DFT results

Task: estimate the DFT-PBE result for LiMgAlF<sub>6</sub> (P-31c, #163).
Answer: mean atomic volume 10.2 Å³/atom

Q: What does DFT-PBE give for Li<sub>4</sub>AgCuP<sub>2</sub> (R3m, #160)?
A: The ΔH<sub>f</sub> is -0.48 eV per atom.

Q: What does DFT-PBEsol give for full-Heusler Co<sub>2</sub>MnGa?
A: The electronic density of states near the Fermi level (within about 0.2 eV) is 0.555 states/eV per atom, the average Fermi velocity is 1.888 10⁵ m/s, the spin polarisation near the Fermi level is 75.31 %, the modulus of rigidity (Hill average) is 96.00 GPa, the Young's modulus (Voigt–Reuss–Hill average) is 251.3 GPa and the C<sub>11</sub> is 278.1 GPa.

Q: What does DFT-PBEsol give for FeSb2 (Pnnm) (started as Pnnm)?
A: The mean atomic volume is 19.3 Å³/atom.
Experimentally, it has a volume of 20.32 Å³/atom (diffraction).